First-principles data

rMS-RPBEl predicts that orthorhombic manganese telluride (MnTe5) (space group No. 65) (remark: not the ground state) has a net magnetic moment of 0.67 μB/atom. TPSS gives tetragonal CoPt4Ni3 intermetallic (space group No. 139) (at 3 GPa) a volume of 13.0 Å³/atom. HSEsol gives trigonal ZrO2 (zirconia) (space group No. 152) a theoretical band gap of 6.12 eV. In experiments on ZrO2 (P21/c), the band gap is 5.5 eV. HSE06+D3 predicts that monoclinic C5H5NO3S (space group No. 14) (at 6 GPa) has a volume of 8.1 Å³/atom. In experiments on C5H5NO3S (P21/c) at ambient pressure, the volume is 10.26 Å³/atom (298 K, diffraction).